Calculated properties

Crystal & Symmetry & Case & Method & Remark & Computed direct gap Eg,dir [eV] & measured \\
\hline
CuHFCl & R3m & +2% biaxial strain in the (0001) plane & B3LYP & - & 3.120 & - \\
Ga3PAsSb & Imm2 & at the lattice parameters of In3PAsSb & B3LYP & doubtful: the run may have ended in a false, metastable or unconverged electronic or spin state & 0.330 & - \\
C2Si & P3m1 & - & PBE0@PBE & - & 4.769 & - \\
wurtzite LiF & P6_3mc & +2% biaxial strain parallel to (11-20), zero out-of-plane strain & PBE0@PBE & - & 10.45 & unstrained LiF (Fm-3m): band gap = 14.2 eV \\
CaSrZrSnO6 & P4/mmm & - & HSE06@PBE & - & 4.122 & - \\
PbZnSe2 & P3m1 & at the lattice parameters of PbCdSe2 & DFT-PBEsol & - & 1.473 & - \\
wurtzite MgO & - & - & DFT-r2SCAN & - & 4.229 & MgO (Fm-3m): band gap = 7.8 eV (direct) \\
ordered Sn0.5Ge2.5N4 & R-3m & - & DFT-PBEsol & - & 1.320 & - \\
Pb2HfSnO6 & P4mm & - & RPBE & - & 2.666 & - \\
Ba2ZnTeO6 & Fm-3m & - & BLYP & - & 0.702 & - \\
HfSSe & P3m1 & - & DFT-HSE06 & - & 2.424 & - \\
Y3C2I & P-3m1 & - & GW (G₀W₀@LDA) & - & 0.699 & - \\
Ba3GaPO7 & P6_3mc & - & DFT-r2SCAN & - & 3.707 & - \\
ordered SnZr0.5Ti0.5O3 & R3m & - & PBE0 & - & 3.995 & - \\
GaP & P63mc & on the lattice of InP & HSE03 & - & 0.385 & unstrained GaP (F-43m): smallest direct gap = 2.89 eV \\
ordered Sn0.25Si0.75O2 & Immm & -3% biaxial strain parallel to (001), zero out-of-plane strain & HSE06@PBE & - & 6.166 & - \\